According to r2SCAN, ordered PbSn2S2Te0.5Se0.5 (Cm) ((2,2) superlattice) has a formation energy of -0.45 eV atom⁻¹.

At the vdW-DF level, ZrNiAuSi2 (I-4m2) shows an electronic DOS in a window of about ±0.4 eV centered on the Fermi energy of 0.386 states/eV per atom.

At the LDA level, NbW2Al (P4/mmm) shows an electronic DOS in a window of about ±0.4 eV centered on the Fermi energy of 0.756 states/eV per atom.

According to r2SCAN, YbPdPtPb (P4/mmm) (1 + 1 superlattice) (remark: doubtful: two programs disagree under PBEsol) has an electronic DOS in a window of about ±0.4 eV centered on the Fermi energy of 0.359 states/eV per atom.

At the r2SCAN+SOC level, Zr2Al (Cmcm) shows an electronic DOS in a window of about ±0.4 eV centered on the Fermi energy of 0.848 states/eV per atom.

At the HSE06 level, delafossite CuGaO2 (R-3m) shows a V/N of 11.0 Å³/atom. In experiments on CuGaO2 (R-3m), the volume is 11.32 Å³/atom (diffraction).

According to HLE16, CsAlAsH (P3m1) has a hole eff. mass (directional harmonic avg.) of 1.674 m_0.

At the PBEsol level, Cs3CuAgI (P4/mmm) ((1,1) superlattice) shows a calculated E_g of 0.00 eV.

At the PBEsol level, ordered Li2Si0.5Ge0.5Te3 (Pmm2) ((1,1) superlattice) shows a formation energy of -0.46 eV atom⁻¹.

At the r2SCAN level, Sc4AuCu2Cd (R-3m) shows a crystallographic density D_x of 6.785 g/cm³, a mean nearest-neighbor separation of 2.850 angstrom, a lattice constant a of 4.739 angstrom, a c of 23.27 angstrom and an avg. distance from Cu to its 14 NNs of 3.102 angstrom.

According to r2SCAN-L, TaSeS (R-3m) (4 + 4 superlattice) has a calculated E_g of 0.00 eV. As measured, TaSeS (1T, P-3m1) has a band gap of 0 eV (a metal, no gap).

At the r2SCAN level, TiVB2 (C2/m) ((2,2) superlattice) shows an electronic DOS in a window of about ±0.4 eV centered on the Fermi energy of 0.442 states/eV per atom.